[PBEsol] PtRu (Pm-3m): density of states within about 0.2 eV of the Fermi level = 1.425 states/eV per atom, mean Fermi velocity = 3.987 10⁵ m/s
[AM05+SOC] Ca2MnMoO6 (I4/m) (remark: doubtful): density of states within about 0.2 eV of the Fermi level = 0.338 states/eV per atom, largest spin moment on one atom = 2.292 μB, largest orbital moment on one atom, in size = 0.041 μB
[TASK] GaMnRh2 (I4/mmm), constrained to the VRh2Ga lattice: density of states within about 0.2 eV of the Fermi level = 0.608 states/eV per atom, mean Fermi velocity = 4.986 10⁵ m/s, spin polarisation near the Fermi level = 26.12 %, largest spin moment on one atom = 4.058 μB
[r2SCAN] VNi5 (Cmmm), +3% uniaxial strain along [001], other dimensions held: density of states within about 0.2 eV of the Fermi level = 1.061 states/eV per atom, energy relative to the unstrained cell = 9.030 meV/atom, uniaxial stress, positive in tension = 8.743 GPa
[PBEsol] MnCrIr2 (P2/m): density of states within about 0.2 eV of the Fermi level = 0.817 states/eV per atom
[HISS] Co2FePb (Fm-3m): density of states within about 0.2 eV of the Fermi level = 0.402 states/eV per atom, spin polarisation near the Fermi level = -58.67 %, largest spin moment on one atom = 3.418 μB
[LDA] AgHg3Nb6 (Amm2): density of states within about 0.2 eV of the Fermi level = 0.596 states/eV per atom
[r2SCAN] AuGeHfSi (P4/nmm), constrained to the HfCuGeSi lattice: density of states within about 0.2 eV of the Fermi level = 0.347 states/eV per atom
[vdW-DF-cx] Cr4TaW4 (I4/mmm): density of states within about 0.2 eV of the Fermi level = 0.556 states/eV per atom
[r2SCAN] NbSi2 (niobium disilicide) (Cmcm): density of states within about 0.2 eV of the Fermi level = 0.379 states/eV per atom, shear modulus (Hill average) = 90.94 GPa, Young's modulus (Hill average) = 229.6 GPa, Poisson's ratio (Hill average) = 0.263, longitudinal speed of sound in a polycrystal = 7.169 km/s, transverse speed of sound in a polycrystal = 4.068 km/s; vs experiment: NbSi2 (P6222): shear modulus 153.2 GPa (single crystal, resonant ultrasound spectroscopy), Young's modulus 362.8 GPa (single crystal, resonant ultrasound spectroscopy); NbSi2 (P6422): Poisson's ratio 0.18 (single crystal, isotropic average of resonant ultrasound elastic constants)
[TASK] Ge2Se2SnTe2 (C2/m): density of states within about 0.2 eV of the Fermi level = 0.298 states/eV per atom
[optB86b-vdW+SOC] MnTe2 (manganese ditelluride) (P63mc): density of states within about 0.2 eV of the Fermi level = 0.653 states/eV per atom, largest spin moment on one atom = 3.221 μB, largest orbital moment on one atom, in size = 0.081 μB; vs experiment: MnTe2 (Pa-3): ordered moment 4.28 μB (for Mn, at 4 K)